Relaxed structures from a DFT study of interstitial C in HfO2 (P42/nmc)

They can include metastable forms and reference structures, such as a clean host or a free molecule. Learned potentials proposed many of the starting structures, and made any amorphous part.

A periodic cell (CHf20O40, charge -2), relaxed in r2SCAN with forces of up to 0.39 eV/Å left:
61
Lattice="3.5764 7.1528 -5.2019 3.5764 7.1528 5.2019 7.1528 -3.5764 -5.2019" pbc="T T T"
O 9.861 2.59 -8.127
O 8.001 4.141 -7.224
Hf 6.097 4.416 -6.562
Hf 9.774 4.42 -6.344
O 9.866 2.524 -5.454
O 9.887 6.274 -5.471
O 6.391 2.718 -5.362
O 6.685 5.996 -5.377
O 8.09 0.688 -4.963
O 4.409 4.454 -4.956
O 8.118 7.98 -4.923
O 11.494 8.115 -4.894
O 8.485 4.369 -4.569
Hf 8.148 2.483 -3.958
Hf 11.677 6.239 -4.033
Hf 7.992 9.839 -4.028
Hf 7.871 -1.085 -3.85
Hf 4.648 2.796 -3.754
Hf 4.512 6.248 -3.795
Hf 8.101 6.196 -3.767
Hf 11.559 9.908 -3.796
O 2.737 3.098 -3.174
O 6.209 9.567 -3.137
O 6.098 -0.954 -2.815
O 6.448 2.75 -2.796
O 9.861 2.799 -2.799
O 9.973 6.315 -2.821
O 6.258 6.357 -2.829
O 9.674 9.858 -2.81
O 8.074 0.848 -2.363
O 4.478 1.008 -2.394
O 4.609 4.515 -2.28
O 4.365 8.024 -2.299
O 8.075 7.977 -2.313
O 11.568 8.219 -2.284
O 7.86 11.611 -2.321
O 8.09 4.819 -2.033
Hf 2.684 4.418 -1.446
Hf 10.042 4.578 -1.417
Hf 6.238 8.149 -1.423
Hf 9.823 8.082 -1.3
Hf 2.761 0.68 -1.158
Hf 6.281 0.914 -1.232
Hf 6.151 11.872 -1.164
Hf 6.345 4.567 -1.105
O 3.085 2.677 -0.57
O 5.922 9.927 -0.545
O 6.198 2.69 -0.254
O 9.266 2.908 -0.297
O 9.6 6.325 -0.211
O 6.256 6.459 -0.21
C 0.939 0.844 0.124
O 4.351 8.004 0.239
O 7.959 8.311 0.235
O 4.643 4.55 0.361
O 7.622 4.606 0.652
Hf 7.98 6.495 1.231
Hf 4.503 6.302 1.33
O 6.272 6.194 2.461
O 4.726 8.267 2.663
O 4.459 6.82 4.523

A periodic cell (CHf20O40, charge -1, atomic moments summing to 0.7 μB), relaxed in r2SCAN with forces of up to 0.38 eV/Å left:
61
Lattice="3.5764 7.1528 -5.2019 3.5764 7.1528 5.2019 7.1528 -3.5764 -5.2019" pbc="T T T"
O 9.868 2.579 -8.125
O 8.017 4.159 -7.244
Hf 6.115 4.412 -6.574
Hf 9.785 4.426 -6.338
O 9.861 2.532 -5.454
O 9.887 6.277 -5.463
O 6.382 2.719 -5.368
O 6.661 6.033 -5.402
O 8.079 0.707 -4.961
O 4.418 4.467 -4.956
O 8.115 7.989 -4.948
O 11.512 8.113 -4.905
O 8.455 4.38 -4.593
Hf 8.143 2.506 -3.959
Hf 11.693 6.242 -4.021
Hf 8.008 9.823 -4.006
Hf 7.892 -0.996 -3.795
Hf 4.653 2.789 -3.784
Hf 8.107 6.21 -3.79
Hf 11.57 9.904 -3.8
Hf 4.535 6.203 -3.738
O 2.756 3.079 -3.156
O 6.212 9.561 -3.125
O 6.11 -0.929 -2.813
O 6.441 2.726 -2.795
O 9.864 2.805 -2.803
O 9.969 6.312 -2.83
O 6.28 6.369 -2.828
O 9.689 9.863 -2.809
O 8.091 0.827 -2.371
O 4.484 0.999 -2.404
O 4.614 4.513 -2.284
O 4.368 8.025 -2.281
O 8.082 7.995 -2.333
O 11.575 8.207 -2.287
O 7.872 11.622 -2.322
O 8.076 4.809 -2.067
Hf 10.013 4.59 -1.469
Hf 2.684 4.412 -1.432
Hf 6.245 8.144 -1.408
Hf 9.821 8.081 -1.303
Hf 2.839 0.689 -1.227
Hf 6.303 0.912 -1.224
Hf 6.157 11.87 -1.159
Hf 6.349 4.545 -1.102
O 0.843 -0.286 -0.574
O 2.979 2.631 -0.543
O 5.946 9.927 -0.53
O 9.262 2.923 -0.311
O 6.19 2.681 -0.247
O 9.588 6.31 -0.222
O 6.234 6.437 -0.215
C 0.881 0.855 0.156
O 7.958 8.291 0.226
O 4.589 4.518 0.336
O 4.355 8.008 0.265
O 7.61 4.596 0.64
Hf 7.987 6.471 1.213
Hf 4.503 6.277 1.31
O 6.271 6.203 2.453
O 4.728 8.267 2.707

A periodic cell (CHf20O40, charge -1, atomic moments summing to 0.7 μB), relaxed in r2SCAN with forces of up to 0.22 eV/Å left:
61
Lattice="3.5764 7.1528 -5.2019 3.5764 7.1528 5.2019 7.1528 -3.5764 -5.2019" pbc="T T T"
O 9.726 2.732 -8.116
O 7.918 4.431 -7.586
Hf 9.721 4.391 -6.614
Hf 6.206 4.579 -6.505
O 5.954 2.75 -5.733
O 10.202 2.735 -5.564
O 6.319 6.349 -5.508
O 13.309 9.811 -5.517
O 9.921 6.083 -5.448
C 8.223 0.992 -4.99
O 8.014 4.405 -5.004
O 4.453 4.593 -4.964
O 8.214 7.974 -4.979
O 11.61 7.949 -4.913
O 6.99 0.996 -4.378
Hf 4.498 2.693 -4.067
Hf 11.562 9.798 -4.026
Hf 7.969 -0.909 -3.932
Hf 8.03 6.208 -3.917
Hf 7.964 9.748 -3.928
Hf 11.632 6.227 -3.81
Hf 4.419 6.274 -3.814
Hf 8.052 2.776 -3.749
O 9.801 9.63 -3.06
O 6.194 3.099 -3.046
O 2.779 2.728 -2.914
O 9.939 2.771 -2.897
O 6.265 6.237 -2.925
O 9.799 6.321 -2.904
O 6.19 9.895 -2.918
O 6.218 -1.019 -2.815
O 4.632 0.968 -2.412
O 7.947 8.044 -2.393
O 8.075 11.641 -2.417
O 8.055 1.03 -2.252
O 8.109 4.517 -2.347
O 4.415 4.667 -2.311
O 4.458 7.994 -2.26
O 11.624 7.97 -2.319
Hf 2.832 0.914 -1.447
Hf 6.229 4.435 -1.383
Hf 9.735 8.062 -1.405
Hf 2.673 4.436 -1.303
Hf 9.879 4.457 -1.274
Hf 6.302 11.638 -1.344
Hf 6.321 0.725 -1.215
Hf 6.217 8.035 -1.236
O 6.419 2.622 -0.47
O 6.385 9.89 -0.353
O 2.846 2.578 -0.313
O 6.273 6.205 -0.317
O 9.752 6.246 -0.329
O 4.599 4.356 0.242
O 7.955 8.011 0.213
O 8.042 4.465 0.252
O 0.729 0.882 0.35
O 4.792 8.066 0.426
Hf 4.523 6.177 1.176
Hf 8.063 6.241 1.223
O 6.291 6.355 2.3
O 4.523 8.244 2.999

A periodic cell (CHf48O96, charge -2), relaxed in r2SCAN:
145
Lattice="0 -7.1528 10.4038 7.1528 -10.7293 0 7.1528 10.7293 0" pbc="T T T"
C 0.901 0.846 0.127
O 8.055 -6.507 0.258
O 4.344 -6.235 0.305
O 8.055 -2.8 0.332
O 8.037 0.889 0.313
O 4.604 4.498 0.32
O 8.032 4.574 0.275
O 8.025 8.094 0.276
O 4.773 -2.776 0.378
O 11.363 -2.756 0.36
O 4.815 0.887 0.4
O 11.208 0.911 0.418
Hf 8.035 -4.65 1.24
Hf 8.042 -0.948 1.243
Hf 8.037 2.722 1.238
Hf 11.594 -4.489 1.345
Hf 4.53 -0.929 1.29
Hf 11.539 -0.902 1.272
Hf 4.492 2.686 1.265
Hf 11.586 2.686 1.284
Hf 8.017 6.32 1.3
Hf 8.035 -8.234 1.365
Hf 4.456 -4.5 1.351
Hf 0.869 -0.906 1.415
O 6.215 -8.155 2.312
O 9.861 -8.187 2.296
O 6.275 -4.641 2.29
O 9.797 -4.622 2.308
O 2.661 -4.467 2.311
O 2.712 -1.014 2.268
O 6.317 -0.964 2.349
O 9.766 -0.972 2.345
O 13.338 -0.99 2.282
O 6.269 2.678 2.315
O 9.797 2.714 2.31
O 6.239 6.253 2.319
O 8.022 4.491 2.828
O 8.043 -6.387 2.897
O 4.454 -6.29 2.907
O 4.496 -2.757 2.932
O 8.03 -2.801 2.923
O 11.568 -2.774 2.933
O 0.867 -2.691 2.907
O 4.483 0.794 2.936
O 11.583 0.837 2.932
O 8.043 0.901 2.885
O 4.451 4.416 2.913
O 8.03 -9.923 2.96
Hf 6.201 -9.788 3.935
Hf 2.638 -6.253 3.862
Hf 6.253 -6.213 3.894
Hf 9.823 -6.212 3.905
Hf 2.684 -2.652 3.899
Hf 13.365 -2.664 3.914
Hf 6.278 -2.624 3.923
Hf 9.79 -2.643 3.919
Hf 2.718 0.946 3.928
Hf 6.28 0.915 3.884
Hf 9.796 0.908 3.903
Hf 6.269 4.475 3.876
O 6.198 -11.595 4.903
O 6.213 -8.009 4.922
O 9.797 -8.012 4.915
O 2.618 -4.455 4.885
O 13.396 -4.464 4.9
O 6.208 -4.444 4.902
O 9.811 -4.449 4.92
O 2.657 -0.864 4.899
O 6.223 -0.856 4.936
O 9.827 -0.875 4.931
O 6.253 2.689 4.903
O 9.785 2.703 4.897
O 8.01 4.486 5.362
O 4.458 -9.787 5.525
O 7.998 -9.79 5.524
O 4.428 -6.229 5.497
O 8.001 -6.216 5.496
O 11.597 -6.238 5.508
O 11.62 -2.661 5.517
O 0.855 -2.619 5.469
O 4.421 -2.645 5.514
O 8.012 -2.647 5.508
O 4.401 0.946 5.524
O 8.04 0.911 5.476
Hf 0.903 -4.451 6.433
Hf 8.048 2.73 6.427
Hf 8.036 -11.584 6.495
Hf 4.502 -7.995 6.526
Hf 8.034 -8.008 6.533
Hf 11.582 -8.003 6.542
Hf 11.598 -4.458 6.519
Hf 4.495 -4.448 6.496
Hf 8.04 -4.449 6.536
Hf 4.446 -0.86 6.525
Hf 8.033 -0.863 6.536
Hf 11.633 -0.861 6.517
O 6.27 -11.565 7.503
O 9.802 -11.559 7.508
O 2.666 -8.019 7.491
O 6.256 -7.964 7.522
O 9.81 -7.93 7.507
O 9.822 -4.357 7.505
O 13.399 -4.417 7.485
O 2.704 -4.349 7.459
O 6.249 -4.319 7.499
O 6.239 -0.782 7.512
O 9.835 -0.806 7.512
O 6.275 2.748 7.489
O 0.931 -6.094 7.827
O 8.034 -13.424 8.066
O 4.493 -9.827 8.124
O 8.045 -9.774 8.118
O 4.493 -6.198 8.093
O 8.026 -6.153 8.093
O 11.599 -6.193 8.12
O 11.615 -2.598 8.102
O 4.47 -2.543 8.114
O 8.04 -2.54 8.098
O 4.431 0.946 8.119
O 8.033 0.941 8.062
Hf 2.63 -6.324 9.047
Hf 13.503 -6.295 9.011
Hf 6.251 -13.53 9.073
Hf 2.667 -9.779 9.056
Hf 9.818 -6.262 9.149
Hf 2.672 -2.791 9.062
Hf 6.252 -2.613 9.128
Hf 9.826 -2.609 9.123
Hf 6.249 0.968 9.079
Hf 6.273 -9.937 9.16
Hf 9.806 -9.936 9.166
Hf 6.259 -6.281 9.161
O 0.899 -7.491 9.724
O 3.227 -8.077 10.029
O 12.87 -8.026 10.034
O 3.033 -4.516 10.034
O 5.918 -15.255 10.064
O 6.392 -11.771 10.086
O 9.737 -11.763 10.108
O 6.395 -8.103 10.092
O 9.695 -8.098 10.084
O 6.366 -4.413 10.078
O 9.68 -4.399 10.069
O 6.227 -0.782 10.118
O 9.872 -0.784 10.12

A periodic cell (CHf48O96, charge -1, atomic moments summing to 0.6 μB), relaxed in r2SCAN with forces of up to 0.11 eV/Å left:
145
Lattice="0 -7.1528 10.4038 7.1528 -10.7293 0 7.1528 10.7293 0" pbc="T T T"
C 0.751 0.894 0.177
O 7.957 -6.469 0.282
O 4.255 -6.218 0.324
O 4.621 -2.758 0.332
O 7.971 -2.777 0.33
O 7.973 0.898 0.305
O 4.463 4.478 0.289
O 7.971 4.571 0.273
O 7.947 8.115 0.296
O 11.326 -2.763 0.351
O 4.742 0.907 0.355
O 11.159 0.911 0.432
Hf 8.059 2.74 1.235
Hf 8.053 -4.594 1.256
Hf 11.649 -4.489 1.337
Hf 4.55 -0.907 1.257
Hf 8.046 -0.928 1.256
Hf 11.558 -0.903 1.265
Hf 4.538 2.684 1.277
Hf 11.599 2.693 1.278
Hf 8.072 6.32 1.288
Hf 8.12 -8.129 1.439
Hf 4.497 -4.489 1.356
Hf 0.961 -0.932 1.474
O 13.388 -0.923 2.24
O 6.25 -8.176 2.265
O 6.289 -4.653 2.312
O 9.823 -4.616 2.292
O 2.682 -4.464 2.32
O 2.787 -0.986 2.322
O 6.303 -0.989 2.342
O 9.778 -0.989 2.339
O 6.293 2.689 2.311
O 9.799 2.694 2.313
O 6.285 6.3 2.313
O 9.929 -8.107 2.355
O 8.058 4.491 2.833
O 8.07 -6.412 2.915
O 4.477 -6.323 2.909
O 4.527 -2.803 2.934
O 8.049 -2.826 2.908
O 11.611 -2.743 2.911
O 0.92 -2.64 2.917
O 4.522 0.838 2.911
O 11.602 0.828 2.921
O 8.055 0.853 2.881
O 4.518 4.476 2.896
O 8.097 -9.894 2.978
Hf 6.234 -9.816 3.901
Hf 2.667 -6.268 3.874
Hf 6.269 -6.223 3.913
Hf 9.883 -6.226 3.894
Hf 2.74 -2.67 3.928
Hf 9.821 -2.651 3.894
Hf 13.404 -2.682 3.905
Hf 6.302 -2.639 3.922
Hf 6.305 0.903 3.893
Hf 9.821 0.888 3.891
Hf 6.316 4.472 3.883
Hf 2.77 0.93 3.954
O 6.254 -11.609 4.888
O 6.233 -8.037 4.899
O 9.843 -8.012 4.946
O 2.663 -4.474 4.906
O 6.234 -4.451 4.918
O 9.845 -4.459 4.906
O 13.454 -4.465 4.894
O 2.7 -0.867 4.92
O 6.246 -0.872 4.935
O 9.85 -0.892 4.925
O 6.293 2.685 4.891
O 9.827 2.678 4.904
O 8.053 4.473 5.387
O 4.488 -9.817 5.506
O 8.038 -9.797 5.528
O 4.466 -6.241 5.498
O 8.015 -6.227 5.496
O 11.623 -6.239 5.484
O 4.432 -2.652 5.51
O 8.031 -2.655 5.493
O 11.654 -2.671 5.496
O 0.902 -2.636 5.486
O 4.44 0.939 5.512
O 8.052 0.898 5.481
Hf 0.903 -4.458 6.445
Hf 8.04 2.702 6.434
Hf 8.03 -11.586 6.493
Hf 4.506 -8.034 6.496
Hf 8.029 -8.018 6.525
Hf 11.554 -8.008 6.527
Hf 4.494 -4.452 6.489
Hf 8.029 -4.459 6.521
Hf 11.568 -4.457 6.501
Hf 4.434 -0.861 6.535
Hf 8.03 -0.884 6.529
Hf 11.626 -0.888 6.509
O 6.262 -11.587 7.512
O 9.79 -11.568 7.511
O 2.673 -7.98 7.49
O 9.797 -7.984 7.535
O 6.256 -7.933 7.507
O 2.714 -4.391 7.493
O 13.381 -4.447 7.467
O 6.251 -4.33 7.505
O 9.807 -4.297 7.488
O 6.242 -0.782 7.516
O 9.834 -0.783 7.507
O 6.253 2.769 7.467
O 0.919 -6.092 7.878
O 8.028 -13.462 8.085
O 4.486 -9.78 8.102
O 8.01 -9.793 8.114
O 4.485 -6.178 8.1
O 11.533 -6.186 8.075
O 8.037 -6.143 8.089
O 4.451 -2.563 8.107
O 11.604 -2.579 8.093
O 8.022 -2.52 8.094
O 4.421 0.916 8.098
O 8.028 0.996 8.088
Hf 13.42 -6.253 8.938
Hf 2.673 -6.294 8.982
Hf 6.239 -13.502 9.075
Hf 9.793 -9.921 9.142
Hf 2.683 -9.782 9.064
Hf 2.669 -2.784 9.088
Hf 6.247 -2.607 9.109
Hf 9.819 -2.617 9.111
Hf 6.226 0.968 9.084
Hf 6.256 -9.93 9.159
Hf 6.269 -6.265 9.152
Hf 9.797 -6.279 9.17
O 0.761 -7.41 9.857
O 5.781 -15.238 9.991
O 12.763 -8.007 9.954
O 6.276 -11.747 10.117
O 9.638 -11.746 10.079
O 6.312 -8.093 10.097
O 9.634 -8.101 10.095
O 3.07 -8.027 10.073
O 2.816 -4.561 10.118
O 6.295 -4.399 10.083
O 9.629 -4.403 10.059
O 6.146 -0.799 10.116
O 9.746 -0.784 10.109

A periodic cell (CHf20O40, charge -2), relaxed in r2SCAN with forces of up to 0.24 eV/Å left:
61
Lattice="3.5764 7.1528 -5.2019 3.5764 7.1528 5.2019 7.1528 -3.5764 -5.2019" pbc="T T T"
O 9.824 2.687 -8.101
O 7.983 4.511 -7.541
Hf 9.778 4.513 -6.561
Hf 6.243 4.562 -6.477
O 6.265 2.773 -5.515
O 9.631 2.754 -5.541
O 6.241 6.329 -5.496
O 9.838 6.272 -5.508
O 13.411 9.78 -5.531
O 4.496 4.498 -4.982
O 7.876 0.961 -4.872
O 7.977 4.571 -4.919
O 11.792 7.937 -4.895
O 8.024 8.131 -4.95
Hf 8.019 -0.883 -3.997
Hf 4.504 2.7 -3.97
Hf 11.633 9.755 -3.959
Hf 8.033 2.765 -3.934
Hf 4.441 6.245 -3.94
Hf 11.609 6.197 -3.851
Hf 8.013 6.352 -3.897
Hf 8.113 9.831 -3.795
O 2.723 2.584 -2.964
O 6.223 -0.906 -2.928
O 6.259 2.651 -2.897
O 9.813 2.659 -2.907
O 6.219 6.347 -2.931
O 9.802 6.277 -2.928
O 9.918 9.639 -2.854
O 6.242 9.789 -2.948
O 4.484 4.47 -2.505
O 8.052 0.821 -2.326
O 4.475 0.896 -2.316
O 8.012 4.482 -2.337
O 11.684 7.945 -2.312
O 8.049 8.037 -2.31
O 4.416 8.07 -2.335
O 8.039 11.586 -2.285
Hf 2.646 0.948 -1.366
Hf 6.25 0.862 -1.389
Hf 6.212 8.04 -1.388
Hf 6.195 4.425 -1.251
Hf 2.786 4.51 -1.32
Hf 9.778 4.453 -1.287
Hf 9.892 8.082 -1.277
Hf 6.231 11.571 -1.314
O 6.535 2.57 -0.353
O 2.338 2.699 -0.416
O 6.494 6.314 -0.383
O 6.409 9.775 -0.353
O 9.888 6.242 -0.347
C 4.369 4.397 0.119
O 4.51 8.003 0.245
O 0.8 0.852 0.277
O 8.219 4.443 0.305
O 8.249 8.051 0.315
O 5.63 4.463 0.833
Hf 4.452 6.217 1.293
Hf 8.004 6.258 1.254
O 6.238 6.413 2.335
O 4.407 8.091 2.867

A periodic cell (CHf20O40, charge -2), relaxed in r2SCAN with forces of up to 0.33 eV/Å left:
61
Lattice="3.5764 7.1528 -5.2019 3.5764 7.1528 5.2019 7.1528 -3.5764 -5.2019" pbc="T T T"
O 9.895 2.579 -7.996
O 8.216 4.436 -7.504
Hf 6.397 4.513 -6.589
Hf 9.936 4.226 -6.416
O 8.02 -1.383 -5.939
O 10.116 6.141 -5.738
O 9.974 2.44 -5.403
O 6.142 2.831 -5.385
O 6.281 6.162 -5.387
O 13.234 9.911 -5.442
O 7.933 0.946 -4.916
O 8.191 4.397 -4.93
O 8.216 7.808 -4.939
O 11.693 8.001 -4.839
O 4.164 4.521 -4.67
Hf 11.597 6.122 -4.056
Hf 4.424 6.468 -4.044
Hf 8.145 9.612 -3.966
Hf 11.649 9.788 -3.867
Hf 8.181 -0.816 -3.802
Hf 8.048 2.668 -3.798
Hf 7.906 6.132 -3.806
Hf 4.464 2.747 -3.749
O 6.278 -0.614 -3.131
O 9.828 5.992 -3.101
O 2.574 2.686 -2.854
O 9.813 2.74 -2.851
O 6.284 2.591 -2.828
O 6.125 6.262 -2.83
O 6.416 9.873 -2.836
O 9.818 9.896 -2.759
O 8.067 7.97 -2.386
O 4.455 8.129 -2.377
O 8.128 0.902 -2.283
O 4.425 0.964 -2.303
O 7.947 4.444 -2.303
O 11.483 8.086 -2.287
O 4.464 4.204 -2.067
O 8.066 11.897 -2.047
Hf 6.237 0.79 -1.382
Hf 2.562 4.329 -1.362
Hf 9.907 4.536 -1.435
Hf 2.598 0.916 -1.313
Hf 6.257 8.021 -1.311
Hf 9.756 8.181 -1.178
Hf 6.245 4.386 -1.105
Hf 6.272 11.652 -1.141
O 9.249 6.3 -0.559
O 6.301 6.28 -0.272
O 6.126 9.784 -0.305
O 6.303 2.508 -0.229
O 3.083 2.704 -0.216
C 0.852 1.067 0.108
O 4.486 7.885 0.184
O 7.96 8.188 0.287
O 7.823 4.414 0.407
O 4.86 4.371 0.584
Hf 8.059 6.297 1.177
Hf 4.517 6.16 1.395
O 6.375 6.194 2.372
O 4.546 7.86 2.664

A periodic cell (CHf20O40, charge -1, net moment 1 μB), relaxed in HSE06 with forces of up to 0.36 eV/Å left:
61
Lattice="3.5764 7.1528 -5.2019 3.5764 7.1528 5.2019 7.1528 -3.5764 -5.2019" pbc="T T T"
O 9.878 2.582 -8.11
O 8.013 4.169 -7.252
Hf 6.108 4.415 -6.576
Hf 9.784 4.429 -6.338
O 9.858 2.532 -5.44
O 6.381 2.721 -5.356
O 6.649 6.035 -5.385
O 9.882 6.279 -5.445
O 8.071 0.71 -4.976
O 4.409 4.469 -4.966
O 8.114 7.991 -4.964
O 11.518 8.114 -4.92
O 8.447 4.38 -4.601
Hf 8.138 2.505 -3.96
Hf 11.694 6.242 -4.022
Hf 8.005 9.826 -4.005
Hf 7.891 -0.995 -3.797
Hf 4.655 2.788 -3.785
Hf 8.106 6.213 -3.788
Hf 11.576 9.904 -3.794
Hf 4.543 6.204 -3.737
O 2.759 3.073 -3.146
O 6.209 9.571 -3.112
O 6.116 -0.921 -2.796
O 6.435 2.719 -2.778
O 9.86 2.811 -2.799
O 9.971 6.314 -2.817
O 6.277 6.368 -2.808
O 9.688 9.863 -2.794
O 8.096 0.823 -2.386
O 4.481 1 -2.415
O 4.617 4.507 -2.294
O 4.368 8.028 -2.292
O 8.084 7.999 -2.349
O 11.576 8.201 -2.301
O 7.872 11.622 -2.344
O 8.077 4.797 -2.079
Hf 10.015 4.59 -1.469
Hf 2.684 4.412 -1.431
Hf 6.251 8.145 -1.409
Hf 9.823 8.079 -1.306
Hf 2.84 0.687 -1.226
Hf 6.305 0.912 -1.223
Hf 6.162 11.873 -1.163
Hf 6.348 4.539 -1.1
O 0.847 -0.289 -0.593
O 2.964 2.627 -0.526
O 5.954 9.93 -0.52
O 9.273 2.922 -0.302
O 6.193 2.678 -0.228
O 9.589 6.309 -0.213
O 6.234 6.437 -0.201
C 0.881 0.847 0.148
O 7.959 8.29 0.21
O 4.582 4.519 0.317
O 4.357 8.008 0.253
O 7.614 4.598 0.636
Hf 7.991 6.475 1.214
Hf 4.501 6.276 1.307
O 6.271 6.198 2.461
O 4.73 8.261 2.7

A periodic cell (CHf20O40, charge -2), relaxed in HSE06 with forces of up to 0.19 eV/Å left:
61
Lattice="3.5764 7.1528 -5.2019 3.5764 7.1528 5.2019 7.1528 -3.5764 -5.2019" pbc="T T T"
O 9.866 2.596 -8.11
O 7.994 4.147 -7.228
Hf 6.085 4.418 -6.566
Hf 9.773 4.424 -6.343
O 9.883 6.276 -5.453
O 9.864 2.523 -5.439
O 6.673 5.997 -5.362
O 6.391 2.72 -5.349
O 8.088 0.688 -4.98
O 4.399 4.455 -4.966
O 8.115 7.981 -4.938
O 11.502 8.118 -4.91
O 8.482 4.368 -4.573
Hf 8.142 2.48 -3.961
Hf 11.678 6.237 -4.037
Hf 7.991 9.843 -4.027
Hf 7.87 -1.084 -3.85
Hf 4.651 2.797 -3.754
Hf 8.1 6.199 -3.763
Hf 4.512 6.251 -3.794
Hf 11.562 9.91 -3.79
O 2.738 3.095 -3.167
O 6.206 9.57 -3.128
O 6.101 -0.951 -2.796
O 6.445 2.746 -2.777
O 9.855 2.804 -2.793
O 9.979 6.317 -2.805
O 6.253 6.358 -2.813
O 9.672 9.858 -2.792
O 8.077 0.843 -2.377
O 4.477 1.011 -2.408
O 4.61 4.512 -2.29
O 4.366 8.025 -2.308
O 8.079 7.977 -2.329
O 11.568 8.22 -2.298
O 7.857 11.61 -2.344
O 8.091 4.816 -2.041
Hf 2.683 4.419 -1.446
Hf 10.045 4.576 -1.42
Hf 6.244 8.149 -1.424
Hf 9.825 8.08 -1.302
Hf 2.762 0.677 -1.159
Hf 6.282 0.914 -1.23
Hf 6.152 11.876 -1.168
Hf 6.343 4.561 -1.102
O 3.078 2.675 -0.561
O 5.931 9.929 -0.537
O 9.279 2.909 -0.286
O 6.199 2.686 -0.235
O 9.603 6.32 -0.198
O 6.255 6.46 -0.197
C 0.943 0.842 0.115
O 4.356 8.004 0.223
O 7.963 8.31 0.217
O 4.636 4.553 0.343
O 7.622 4.608 0.649
Hf 7.983 6.498 1.231
Hf 4.503 6.303 1.328
O 6.275 6.187 2.47
O 4.728 8.254 2.651
O 4.462 6.812 4.513

A periodic cell (CHf20O40, charge -1, net moment 1 μB), relaxed in DD-RSH-CAM with forces of up to 0.24 eV/Å left:
61
Lattice="3.5764 7.1528 -5.2019 3.5764 7.1528 5.2019 7.1528 -3.5764 -5.2019" pbc="T T T"
O 9.873 2.577 -8.115
O 8.025 4.174 -7.264
Hf 6.129 4.416 -6.574
Hf 9.79 4.426 -6.338
O 9.882 6.276 -5.452
O 9.857 2.535 -5.444
O 6.375 2.722 -5.365
O 6.65 6.048 -5.396
O 8.065 0.719 -4.963
O 4.415 4.474 -4.959
O 8.116 7.994 -4.962
O 11.511 8.108 -4.916
O 8.439 4.385 -4.612
Hf 8.136 2.515 -3.957
Hf 11.686 6.245 -4.013
Hf 8.012 9.822 -4.003
Hf 7.905 -0.984 -3.791
Hf 4.647 2.785 -3.792
Hf 8.106 6.217 -3.796
Hf 11.576 9.898 -3.801
Hf 4.541 6.202 -3.737
O 2.754 3.065 -3.136
O 6.22 9.581 -3.1
O 6.126 -0.911 -2.809
O 6.427 2.707 -2.79
O 9.864 2.805 -2.802
O 9.961 6.308 -2.823
O 6.282 6.373 -2.816
O 9.697 9.864 -2.803
O 8.095 0.825 -2.377
O 4.476 0.995 -2.411
O 4.615 4.507 -2.294
O 4.374 8.033 -2.28
O 8.085 7.999 -2.346
O 11.579 8.197 -2.297
O 7.887 11.63 -2.328
O 8.068 4.786 -2.088
Hf 10.003 4.584 -1.468
Hf 2.689 4.417 -1.429
Hf 6.252 8.14 -1.407
Hf 9.825 8.079 -1.303
Hf 2.833 0.7 -1.232
Hf 6.299 0.908 -1.23
Hf 6.165 11.855 -1.165
Hf 6.343 4.541 -1.103
O 0.842 -0.272 -0.571
O 2.968 2.637 -0.52
O 5.957 9.92 -0.507
O 9.27 2.904 -0.31
O 6.193 2.679 -0.238
O 9.579 6.312 -0.225
O 6.235 6.432 -0.204
C 0.869 0.853 0.159
O 7.958 8.281 0.218
O 4.587 4.517 0.324
O 4.354 8.009 0.263
O 7.622 4.59 0.623
Hf 7.995 6.465 1.215
Hf 4.501 6.275 1.312
O 6.271 6.206 2.456
O 4.717 8.259 2.704

A periodic cell (CHf20O40, charge -2), relaxed in DD-RSH-CAM with forces of up to 0.32 eV/Å left:
61
Lattice="3.5764 7.1528 -5.2019 3.5764 7.1528 5.2019 7.1528 -3.5764 -5.2019" pbc="T T T"
O 9.867 2.591 -8.11
O 8.001 4.149 -7.233
Hf 6.096 4.42 -6.566
Hf 9.777 4.426 -6.341
O 9.884 6.276 -5.456
O 9.861 2.527 -5.441
O 6.386 2.719 -5.358
O 6.673 6.004 -5.371
O 8.084 0.698 -4.971
O 4.406 4.457 -4.959
O 8.114 7.984 -4.938
O 11.502 8.113 -4.909
O 8.477 4.372 -4.578
Hf 8.137 2.487 -3.96
Hf 11.673 6.235 -4.033
Hf 7.995 9.843 -4.028
Hf 7.877 -1.074 -3.845
Hf 4.644 2.793 -3.757
Hf 8.095 6.203 -3.767
Hf 4.511 6.25 -3.791
Hf 11.567 9.905 -3.793
O 2.734 3.091 -3.163
O 6.212 9.575 -3.122
O 6.107 -0.946 -2.802
O 6.436 2.741 -2.786
O 9.856 2.799 -2.797
O 9.971 6.312 -2.81
O 6.252 6.358 -2.815
O 9.677 9.86 -2.798
O 8.076 0.852 -2.369
O 4.478 1.006 -2.404
O 4.607 4.51 -2.289
O 4.369 8.029 -2.303
O 8.079 7.977 -2.326
O 11.567 8.217 -2.295
O 7.866 11.616 -2.335
O 8.086 4.813 -2.045
Hf 2.682 4.422 -1.446
Hf 10.036 4.57 -1.418
Hf 6.245 8.145 -1.423
Hf 9.824 8.079 -1.304
Hf 2.758 0.683 -1.165
Hf 6.28 0.914 -1.228
Hf 6.156 11.866 -1.171
Hf 6.339 4.559 -1.101
O 3.081 2.68 -0.559
O 5.933 9.924 -0.531
O 9.282 2.895 -0.291
O 6.2 2.685 -0.238
O 9.603 6.324 -0.204
O 6.257 6.456 -0.198
C 0.94 0.848 0.12
O 4.355 8.002 0.226
O 7.965 8.303 0.225
O 4.639 4.553 0.348
O 7.627 4.603 0.642
Hf 7.989 6.49 1.229
Hf 4.503 6.303 1.328
O 6.275 6.193 2.464
O 4.716 8.25 2.651
O 4.462 6.823 4.523
